Formula  Symmetry  measured  Method  Remark  Result
trigonal Ga6P3AsSb2  P3m1, no. 156  -  PBEsol  -  formation energy -0.2 eV atom⁻¹
hexagonal Ru3Ir  P-6m2, no. 187  -  OFR2  -  formation energy 0.0 eV atom⁻¹
cubic Ba2ZrSnO6  Fm-3m, no. 225  -  HSE06  doubtful: the cell and its end members may not have kept one structure  energy of mixing ΔE_mix (reference states: BaZrO3 and BaSnO3, both in space group I4/mcm) -23.70 meV atom⁻¹
coesite (SiO2)  -  SiO2 (P42/mnm): optical gap = 8.75 eV (single crystal, 290 K, optical absorption threshold)  DD-r²SCANH  -  calculated lowest direct band-gap energy E_dir 10.45 eV